DFT results

formula  symmetry  method  result  experiment
MoS3 (molybdenum(VI) sulfide)  P6_3, No. 173  r²SCAN  density 3.755 g/cm3; average distance from each atom to its closest neighbor 2.195 Å; cell parameter a 6.025 Å; unit-cell parameter c 5.407 Å; first-shell ⟨d⟩ at the S site 2.195 Å  -
cesium thallium hafnium fluoride (CsTlHfF6)  P312, No. 149  r²SCAN  density 4.913 g/cm3; average distance from each atom to its closest neighbor 2.206 Å; cell parameter a 6.631 Å  -
K2PF5  I4mm, No. 107  r²SCAN  density 2.619 g/cm3; average distance from each atom to its closest neighbor 2.026 Å; cell parameter a 5.886 Å; unit-cell parameter c 7.474 Å; first-shell ⟨d⟩ at the F site 1.796 Å  -
CuAg3Ge2S4Te2  P1, No. 1  r²SCAN  density 5.278 g/cm3; average distance from each atom to its closest neighbor 2.370 Å; cell parameter a 6.915 Å; unit cell dimension b 6.977 Å; unit-cell parameter c 7.191 Å; mean bond length at the Ag site for 4-fold coordination 2.617 Å  -
intermetallic Ba2CuAl7  P-4m2, No. 115  r²SCAN  density 3.810 g/cm3; average distance from each atom to its closest neighbor 2.833 Å; cell parameter a 4.523 Å; unit-cell parameter c 11.23 Å; mean distance between the copper site and the 4 closest atoms 2.627 Å  -
InB3As2SbP  Pm, No. 6  r²SCAN  density 4.931 g/cm3; average distance from each atom to its closest neighbor 2.113 Å; cell parameter a 6.350 Å; unit cell dimension b 3.485 Å; unit-cell parameter c 7.209 Å; lattice parameter β (conventional cell) 108.2 degrees  -
niobium ruthenium silicide (NbRu5Si4)  P4/mmm, No. 123  r²SCAN  density 9.078 g/cm3; average distance from each atom to its closest neighbor 2.511 Å; cell parameter a 2.911 Å; unit-cell parameter c 15.34 Å; mean distance between the niobium site and the 14 closest atoms 2.898 Å  -
intermetallic Ca2AgCd  P4/mmm, No. 123  r²SCAN  density 4.718 g/cm3; average distance from each atom to its closest neighbor 3.250 Å; cell parameter a 5.332 Å; unit-cell parameter c 3.720 Å; mean distance between the cadmium site and the 8 closest atoms 3.250 Å  -
intermetallic SrMg2InAl  I4mm, No. 107  r²SCAN  density 3.436 g/cm3; average distance from each atom to its closest neighbor 2.939 Å; cell parameter a 4.641 Å; unit-cell parameter c 12.47 Å; mean distance between the aluminum site and the 5 closest atoms 2.840 Å  -
intermetallic LaAg2In  Fm-3m, No. 225  PBEsol  density 8.693 g/cm3; average distance from each atom to its closest neighbor 3.077 Å; cell parameter a 7.105 Å; mean distance between the lanthanum site and the 8 closest atoms 3.077 Å  a = 7.156 Å (diffraction)
Rb2MoO2S2  C2/c, No. 15  HSE06  density 3.186 g/cm3; average distance from each atom to its closest neighbor 2.220 Å; cell parameter a 11.91 Å; unit cell dimension b 7.352 Å; unit-cell parameter c 10.35 Å; lattice parameter β (conventional cell) 123.4 degrees  -
NiPd3O4  Fmmm  r²SCAN  density 7.762 g/cm3; average distance from each atom to its closest neighbor 1.942 Å; cell parameter a 5.865 Å; unit cell dimension b 6.124 Å; unit-cell parameter c 10.53 Å; mean bond length at the Pd site for 4-fold coordination 2.031 Å  -
niobium tantalum silicide (NbTa3Si2)  Fmm2, No. 42  r²SCAN  density 11.91 g/cm3; average distance from each atom to its closest neighbor 2.599 Å; cell parameter a 5.056 Å; unit cell dimension b 8.739 Å; unit-cell parameter c 8.735 Å; mean distance between the niobium site and the 15 closest atoms 3.020 Å  -
Mg2CdTeSe2  P2_1, No. 4  r²SCAN  density 4.210 g/cm3; average distance from each atom to its closest neighbor 2.627 Å; cell parameter a 7.551 Å; unit cell dimension b 7.111 Å; unit-cell parameter c 7.562 Å; lattice parameter β (conventional cell) 119.8 degrees  -
Sr6STeSe4  C2/m, No. 12  r²SCAN  density 4.410 g/cm3; average distance from each atom to its closest neighbor 3.092 Å; cell parameter a 7.731 Å; unit cell dimension b 13.39 Å; unit-cell parameter c 7.720 Å; lattice parameter β (conventional cell) 109.3 degrees  -
K2SnCl6 (potassium chlorostannate)  P-3m1, No. 164  HSE06  density 2.446 g/cm3; average distance from each atom to its closest neighbor 2.638 Å; cell parameter a 7.105 Å; unit-cell parameter c 6.359 Å; mean bond length at the K site for 15-fold coordination 3.806 Å  K2SnCl6 (cubic, Fm-3m): density = 2.71 g/cm³
GeTe2 (germanium ditelluride)  I-42d, No. 122  PBEsol  density 5.703 g/cm3; average distance from each atom to its closest neighbor 2.613 Å; cell parameter a 5.840 Å; unit-cell parameter c 11.19 Å; mean distance between the tellurium site and the 2 closest atoms 2.613 Å  -
W3ZnCd2Al6  Fmmm  r²SCAN  density 8.849 g/cm3; average distance from each atom to its closest neighbor 2.705 Å; cell parameter a 5.498 Å; unit cell dimension b 8.320 Å; unit-cell parameter c 16.47 Å; mean bond length at the Zn site for 12-fold coordination 2.789 Å  -
cesium tin mercury chloride (Cs2SnHgCl6)  R-3, No. 148  PBEsol  density 4.260 g/cm3; average distance from each atom to its closest neighbor 2.857 Å; cell parameter a 7.627 Å; unit-cell parameter c 18.52 Å; mean distance between the chlorine site and the 2 closest atoms 2.697 Å  -
W-phase MgYZn2  -  r²SCAN  density 5.181 g/cm3; average distance from each atom to its closest neighbor 2.939 Å; cell parameter a 6.788 Å; mean distance between the zinc site and the 8 closest atoms 2.939 Å  -
Au2CaSiSe2Te2  C2, No. 5  PBEsol  density 7.050 g/cm3; average distance from each atom to its closest neighbor 2.515 Å; cell parameter a 10.83 Å; unit cell dimension b 6.716 Å; unit-cell parameter c 7.001 Å; lattice parameter β (conventional cell) 125.9 degrees  -
NbVMo2  P4/mmm  r²SCAN  density 8.959 g/cm3; average distance from each atom to its closest neighbor 2.724 Å; cell parameter a 4.443 Å; unit-cell parameter c 3.153 Å; mean distance between the vanadium site and the 8 closest atoms 2.724 Å  -
Al2HfO5  C2/c  r²SCAN  density 6.390 g/cm3; average distance from each atom to its closest neighbor 1.893 Å; cell parameter a 9.600 Å; unit cell dimension b 5.126 Å; unit-cell parameter c 7.052 Å; lattice parameter β (conventional cell) 110.6 degrees  -
barium calcium silver silicide (BaCaAg4Si4)  Cmmm, No. 65  r²SCAN  density 5.851 g/cm3; average distance from each atom to its closest neighbor 2.649 Å; cell parameter a 6.260 Å; unit cell dimension b 10.48 Å; unit-cell parameter c 6.236 Å; mean distance between the silver site and the 4 closest atoms 2.644 Å  -